Calculated properties

1. Sr4OSe3 (R-3m): optPBE-vdW E_f -2.3 eV per atom
2. ZrTi3Mo6Cr2 (R3m): MACE-MPA-0 (machine-learned potential) E_f 0.0 eV per atom
3. ZrTiNi (P4/nmm), at the lattice parameters of ZrTiPd: HSE06 calculated band gap 0.0 eV
4. RbCaSbI6 (P312), +0.75% biaxial strain parallel to (0001): SG4 (remark: without LO-TO splitting) highest-frequency Γ mode without LO–TO splitting 187 1/cm
5. BaCdIn3 (I-4m2), uniaxial strain ∥ [100]: -1%: PBEsol volume per atom 28 Å³/atom
6. Ca4SeSF4 (C2/m): PBEsol lowest zone-centre optic mode frequency (negative when imaginary) 106.9 1/cm, average electronic part of the relative permittivity 3.588, n_avg (long-wavelength limit, mean over directions) 1.894
7. Li2InGaTe4 (I-4): r2SCAN+D3(BJ)-ATM calculated Eg^dir 2.106 eV
8. Ba2TlSbO6 (I4/m), at 8 GPa: HSE06 volume per atom 14 Å³/atom
9. AgPS (Pnma), -1.2% biaxial strain parallel to (001): LAK calculated band gap 0.7 eV
10. SrLaZr2O6 (I-42m): r2SCAN volume per atom 14 Å³/atom
11. SrAu2Al (R-3m), at the lattice parameters of SrPt2Al: PBEsol average DOS within approximately ±0.2 eV of the Fermi level 0.488 states/eV per atom, Fermi-surface average of vF 7.114 10⁵ m/s, Drude plasma energy ħω_p averaged over directions 6.264 eV, unscreened plasma energy in the basal plane 7.316 eV, directionally averaged resistivity–mean free path product 10.83 10⁻¹⁶ Ω m², ab-plane ρ × λ 8.183 10⁻¹⁶ Ω m²
12. CuAu-I-type IrMn, sheared by +1.8% between the [110] and [001] axes: PET-OMat-S (machine-learned potential) Γ-point frequency of the computational cell's topmost phonon branch 251.2 1/cm, strain energy per atom 2.346 meV atom⁻¹, τ 3.103 GPa
13. BaZrN2 (P4/nmm), at 12 GPa: MGGAC calculated Eg^dir 1.530 eV [measured: BaZrN2 (P4/nmm) at ambient pressure: smallest direct gap = 1.99 eV (298 K, diffuse reflectance)]
14. BaSr2CaTe4 (P2/m), -0.5% biaxial strain in the (100) plane: PBEsol volume per atom 36 Å³/atom
15. ordered HgS0.8Te0.2 (P3m1): r2SCAN E_f -0.2 eV per atom
16. LaAg2GeSi (I4mm), -1.2% biaxial strain parallel to (001): HSE06 lowest zone-centre optic mode frequency (negative when imaginary) 95.05 1/cm
17. SrAgI5Br (P1): PBEsol mass per unit volume 4.672 g cm⁻³, mean nearest-neighbor separation 2.808 angstrom, lattice parameter a 4.887 angstrom, lattice constant b 8.053 angstrom, c-axis length 8.302 angstrom, mean nearest-neighbour (NN) separation for bromine 2.715 angstrom
18. MgRuGa (Pmmm), +2.4% biaxial strain in the (100) plane, other dimensions held: optB88-vdW average DOS within approximately ±0.2 eV of the Fermi level 0.650 states/eV per atom, Fermi-surface average of vF 4.203 10⁵ m/s, strain energy per atom 12.22 meV atom⁻¹, mean in-plane stress (negative in compression) 4.362 GPa
19. ScGe (Cmcm), sheared by +1.5% between the [001] and [100] axes: HISS lowest zone-centre optic mode frequency (negative when imaginary) 119.2 1/cm
20. Ca4GeS5 (I4): DSH calculated band gap 3.2 eV
21. FeRu3Ga12 (Amm2), +3.6% biaxial strain parallel to (001), zero out-of-plane strain: PET-MAD-S 1.6 (machine-learned potential) strain energy per atom 31.44 meV atom⁻¹, mean in-plane stress (negative in compression) 7.628 GPa
22. MoNb4N5 (P-6m2): HSE06 (remark: without LO-TO splitting) highest-frequency Γ mode without LO–TO splitting 641 1/cm
23. MgY4Se7 (Cm), +1% uniaxial strain along [010]: AM05 calculated band gap 0.6 eV
24. RuRhPt2Al4 (P4mm): SOGGA11 calculated band gap 0.0 eV
25. MgScPt (I4mm): r2SCAN average DOS within approximately ±0.2 eV of the Fermi level 0.297 states/eV per atom, Fermi-surface average of vF 5.746 10⁵ m/s, Drude plasma energy ħω_p averaged over directions 3.894 eV, unscreened plasma energy in the basal plane 4.426 eV, Drude ħω_p (c-axis component) 2.514 eV, directionally averaged resistivity–mean free path product 20.34 10⁻¹⁶ Ω m²
26. BaMgAl3 (I-4m2): HSE06 average DOS within approximately ±0.2 eV of the Fermi level 0.285 states/eV per atom, shear modulus (VRH average) 37.74 GPa, VRH Young's modulus 89.55 GPa, C11 83.45 GPa, C12 27.52 GPa, C13 28.80 GPa
27. CoBiS (Pmn2_1): mBEEF E_f -0.2 eV per atom
28. NaBaAgSnSe4 (I-4): HSE06 calculated Eg^dir 2.150 eV, mh* (harmonic average over directions) 0.785 m_e
29. NbRu (Pmmn): r2SCAN+rVV10 average DOS within approximately ±0.4 eV of the Fermi level 1.151 states/eV per atom
30. KGeP (P3m1): r2SCAN CBM effective mass 0.29 m_e
31. B4P2AsSb (R3m): vdW-DF2 calculated band gap 0.6 eV
32. ordered MgS0.25Te0.75 (Cm): r2SCAN+SOC E_f -1.2 eV per atom